{"compound": "Hf1 O8 Zr3", "space_group": "P4/mmm", "system": "at 4.5 GPa", "method": "r2SCAN meta-GGA", "CBM effective mass [m0]": 0.89}
{"compound": "TiO2", "space_group": "Pnma", "system": "+3% biaxial strain in the (001) plane", "measured": "unstrained TiO2 (anatase, I41/amd): hole mass = 0.8 m_e (298 K)", "method": "GGA-PBE", "hole effective mass (harmonic mean over directions) [m0]": 1.964, "ΔE vs. the undeformed cell [meV per atom]": 4.509, "half-trace of the in-plane stress tensor (compression negative) [GPa]": 1.929}
{"compound": "HfZrGe2O8", "space_group": "I-4", "system": "+2% biaxial strain in the (001) plane", "method": "GGA-PBE", "calculated energy gap [eV]": 3.6}
{"compound": "AgAl", "space_group": "P-6m2", "method": "r2SCAN meta-GGA", "DOS near EF (about ±0.2 eV) [states/eV per atom]": 0.217, "average vF [10⁵ m/s]": 10.54}
{"compound": "Mo2Sn2S7Se", "space_group": "P3m1", "method": "GGA-PBE", "DOS near EF (about ±0.4 eV) [states/eV per atom]": 0.192}
{"compound": "B2 N1 Sb1", "space_group": "P3m1", "method": "SevenNet-l3i5 (machine-learned potential)", "remark": "doubtful: it relaxed to a cell whose proportions differ from the given one's by over 8%", "formation enthalpy [eV atom⁻¹]": 0.6}
{"compound": "Cu3 Fe1 Si4", "space_group": "R3", "system": "at 7.5 GPa", "method": "GGA-PBE", "relative change in volume ΔV/V0 [%]": -4.637}
{"compound": "iron(III) oxyfluoride", "space_group": "Pmn2_1", "method": "DFT-LDA", "total magnetic moment per atom [Bohr magnetons per atom]": 0.0}
{"compound": "Cu1 Mn1 Sb1", "space_group": "I-4m2", "measured": "Cu1 Mn1 Sb1 (cubic half-Heusler, F-43m): ordered moment = 3.9 μB (for Mn)", "method": "r2SCAN meta-GGA", "DOS near EF (about ±0.4 eV) [states/eV per atom]": 0.191, "maximum site-projected spin moment [Bohr magnetons]": 4.156}
{"compound": "Co1 Ge2 Ni1", "space_group": "Pmc2_1", "system": "+1.12% shear strain between [100] and [010]", "method": "MACE-MPA-0 (machine-learned potential)", "ΔE vs. the undeformed cell [meV per atom]": 0.475, "shear stress σs [GPa]": 1.007}
{"compound": "Pt1 S2 Se2 W1", "space_group": "Imm2", "method": "MACE-MPA-0 (machine-learned potential)", "atomic volume [Å³/atom]": 22}
{"compound": "lithium metaniobate", "space_group": "P4/mbm", "measured": "LiNbO3 (R3c): Debye temperature = 503 K (diffraction, niobium-rich crystal, X-ray Debye-Waller factor); LiNbO3 (trigonal, R3c): transverse speed of sound = 3.777 km/s (single crystal, 293 K, Hill average of single-crystal constants, adiabatic, resonance)", "method": "DFT-LDA", "vt (polycrystal) [km s⁻¹]": 4.838, "θD from elastic constants [K]": 718.0}
{"compound": "Al1 Ta1", "space_group": "P4/mmm", "system": "+2% uniaxial strain along [001]", "measured": "unstrained Al1 Ta1 (phase not stated): band gap = 0 eV (metallic, no gap)", "method": "rSCAN", "calculated energy gap [eV]": 0.0}
{"compound": "In1 N4 Sc3", "space_group": "R-3m", "system": "+2.4% uniaxial strain along [0001]", "method": "GGA-PBEsol", "calculated energy gap [eV]": 0.5}
{"compound": "NaCaIn3P4", "space_group": "P-43m", "method": "MACE-MPA-0+D3(BJ) (machine-learned potential)", "atomic volume [Å³/atom]": 26}
{"compound": "S1 Te1 W1", "space_group": "R3m", "system": "+1% biaxial strain in the (0001) plane", "method": "r²SCAN+rVV10", "ΔE vs. the undeformed cell [meV per atom]": 2.851, "half-trace of the in-plane stress tensor (compression negative) [GPa]": 2.133}